Q: What does r²SCAN+rVV10 give for CaSb2F12 (R-3)?
A: The ΔHf is -2.9 eV atom⁻¹.

Task: estimate the an optimally tuned hybrid with spin-orbit coupling result for F5TeTl (P1, triclinic).
Answer: computed energy band gap 8.2 eV

Task: estimate the r²SCAN+D3, harmonic result for LiCl·6H2O (C2, monoclinic).
Answer: lowest Γ-point optical phonon frequency (r2SCAN, negative if imaginary) 55 cm^-1, largest vibrational wavenumber at the Brillouin-zone centre (r2SCAN, LO shift omitted) 3555 cm^-1, DFT (r2SCAN) frequency of the lowest-lying period-doubling lattice mode (imaginary taken as negative) 28 cm^-1, largest-magnitude imaginary frequency in the r2SCAN phonon spectrum (shown as negative, 0 if none) 0 cm^-1, maximum phonon frequency (r2SCAN) 3612 cm^-1 and mean vibrational frequency from the r²SCAN functional 1163 cm^-1

Q: What does r²SCAN give for lanthanum orthoferrite (LaFeO3)?
A: The crystal density is 6.64 g/cc, the decomposition energy ΔEd (compound minus competing phases) is -70 meV/atom and the crystal binding energy relative to isolated atoms is 6.21 eV atom⁻¹.
As measured, it has a density of 6.656 g/cm³ (orthorhombic perovskite, Pbnm setting, X-ray density).

Task: estimate the PET-MAD, on structures that it relaxed and DFT didn't result for the (0001) As2Au3Cs3 surface (R-3m, rhombohedral) (remark: on (0001), nearest to As and Cs).
Answer: dissociative adsorption barrier of gas-phase H2 (MLIP, on MLIP-relaxed structures) 1.83 eV, ΔE‡(H2* dissociation, MLIP//MLIP) 1.89 eV, energy of the H2 dissociation transition state, optimised and evaluated with a machine-learned interatomic potential 1.83 eV and machine-learned force field (MLFF) energy of side-by-side H2 dissociation products at MLFF-optimized geometries 1.81 eV

Q: What does GGA-PBEsol give for Mo2RuSe4 (P-1, triclinic)?
A: The ΔHf is -0.6 eV atom⁻¹.

Q: What does r²SCAN+rVV10 give for Hg2Al4Po3Te5 (Pm)?
A: The ΔHf is -0.3 eV atom⁻¹.

Q: What does r²SCAN+rVV10 give for C2O6RbSm (C2/c, monoclinic) (remark: 4f moments left out)?
A: The magnetization M is 0.0 μB/atom.

Task: estimate the r²SCAN result for BaCuSb (P6_3/mmc, hexagonal).
Answer: ΔHf -0.8 eV atom⁻¹

Q: What does r²SCAN give for FeMn2Sn2 (C2/m, monoclinic)?
A: The ΔHf is 0.0 eV atom⁻¹.

Q: What does r²SCAN give for IrSSi (P2_1/c, monoclinic)?
A: The ΔHf is -0.7 eV atom⁻¹.

Task: estimate the r²SCAN result for L10 CrPt (P4/mmm, tetragonal).
Answer: average volume per atom 14 Å^3/atom

Q: What does r²SCAN+U give for iron difluoride (C2/m, monoclinic)?
A: The crystal density is 4.04 g/cc and the decomposition energy ΔEd (compound minus competing phases) is 118 meV/atom.
As measured, FeF2 (rutile, P42/mnm) has a density of 4.28 g/cm³.

Q: What does GGA-PBE give for Fe6Co3Sn7 (R-3m)?
A: The magnetization M is 0.0 μB/atom.

Task: estimate the HSE06+D3 result for silicon(IV) sulfide (I4_122, tetragonal).
Answer: magnetization M 0.0 μB/atom

Q: What does HSE06+D3 give for OsSe2 (Pnnm)?
A: The computed energy band gap is 1.2 eV.

Task: estimate the r²SCAN+rVV10 result for Sc3InO6 (R3).
Answer: crystal density 4.84 g/cc and crystal binding energy relative to isolated atoms 6.61 eV atom⁻¹

Q: What does r²SCAN+rVV10 give for PbTe2Tl2 (R-3m, rhombohedral)?
A: The rigidity modulus is 17 GPa and the Young's modulus is 43 GPa.

Task: estimate the r²SCAN result for NaO6Pr2Ru (P2_1/c, monoclinic).
Answer: crystal density 6.38 g/cc and decomposition energy ΔEd (compound minus competing phases) -38 meV/atom

Q: What does HSE give for europium(II) chloride fluoride (P4/nmm, tetragonal)?
A: The Eg^HSE06 is 3.01 eV.

Task: estimate the r²SCAN+rVV10 result for Br6Ca2Sr (Pbcn, orthorhombic).
Answer: average volume per atom 33 Å^3/atom

Task: estimate the HSE result for KAlP2S6 (Fdd2).
Answer: computed smallest valence-to-conduction band separation at the same k-point 3.66 eV

Task: estimate the r²SCAN result for AlIr2Y6 (Immm, orthorhombic).
Answer: ΔHf -0.6 eV atom⁻¹

Task: estimate the HSE result for Rb2PbF6 (P-3m1).
Answer: computed energy band gap 5.7 eV

Task: estimate the r²SCAN result for Ag2RaGeTe4 (I222).
Answer: magnetization M 0.0 μB/atom

Q: What does r²SCAN give for AuGa3Pt2U3 (P-62m, hexagonal)?
A: The ΔHf is -0.7 eV atom⁻¹.

Q: What does GGA-PBE give for caesium iodide (Cmcm, orthorhombic)?
A: The average volume per atom is 55 Å^3/atom.
As measured, CsI (Pm-3m) has a volume of 47.62 Å³/atom (diffraction).

Q: What does HSE give for Li5Mo3O8 (R3m)?
A: The computed energy band gap is 0.6 eV.

Q: What does r²SCAN+U give for BaCrF4Hg (Cccm, orthorhombic)?
A: The crystal density is 5.49 g/cc.

Q: What does r²SCAN give for CaZn2Ga2 (I4/mmm)?
A: The average volume per atom is 19 Å^3/atom.

Q: What does r²SCAN+rVV10 give for Co2GeO6Rb (P312, trigonal)?
A: The crystal density is 4.50 g/cc and the crystal binding energy relative to isolated atoms is 4.81 eV atom⁻¹.

Q: What does r²SCAN give for RbCuZrTe3 (Cmcm)?
A: The crystal density is 5.52 g/cc, the decomposition energy ΔEd (compound minus competing phases) is -43 meV/atom, the crystal binding energy relative to isolated atoms is 3.82 eV atom⁻¹ and the electronic DOS g(EF) is 0.05 per eV per atom.